At the LAK level, Ge1 Mg1 N2 in #160 shows an average volume per atom of 12.2 Å^3/atom.

According to DFT-HSE06, Ta5Cr5N12 in P321 has a maximum local spin moment of 2.372 Bohr magnetons.

At the DFT (LDA) level, ordered Sn0.4Si0.6 in #8 (+1% biaxial strain in the (001) plane) shows an energy difference ΔE with respect to the unstrained lattice of 1.922 meV atom⁻¹ and an avg. in-plane stress (+ = tension) of 1.208 GPa.

At the PET-OMat-S (machine-learned potential) level, Cs1 Li1 N2 Sn1 in #115 shows a frequency of the lowest Γ-point optical mode (negative values denote imaginary frequencies) of 50.29 cm⁻¹.

At the PET-MAD-S 1.6 (machine-learned potential) level, Ag2Bi2Se3S in Imm2 (remark: without LO-TO splitting) shows a highest phonon wavenumber at q = 0 (without LO–TO splitting) of 189 cm⁻¹.

At the vdW-DF-cx level, 4H hexagonal Ag (-1.2% biaxial strain in the (0001) plane) shows an average volume per atom of 16.8 Å^3/atom. In experiments on unstrained Ag (P63/mmc), the volume is 18.04 Å³/atom (diffraction).

According to PET-OMAD-S (machine-learned potential), Br2 Ca4 N1 Sb1 in #119 has a formation enthalpy of -1.35 eV atom⁻¹.

At the rev-vdW-DF2 level, a 2D sheet of ordered Sn0.5Ge0.5Se0.5Te0.5 (+2% uniaxial strain along a shortest lattice vector) (remark: doubtful) shows a CBM depth below vacuum of 4.33 eV.

At the DFT-PBEsol level, Fe2SeTe in P-6m2 (-3% uniaxial strain along [1-100]) shows a total magnetic moment per atom of 0.78 μ_B/atom.

At the DFT-PBE level, Mn1 Ni1 Sn1 V1 in #216 (at 16 GPa) shows an average volume per atom of 12.8 Å^3/atom.

At the DFT-r2SCAN level, calcite-type MnCO3 (-0.5% biaxial strain in the (10-10) plane) shows an average electron effective mass of 1.35 m_e.

According to rVV10, In1 Sb1 Se3 in #160 (-0.75% biaxial strain in the (0001) plane) has an average electron effective mass of 0.21 m_e.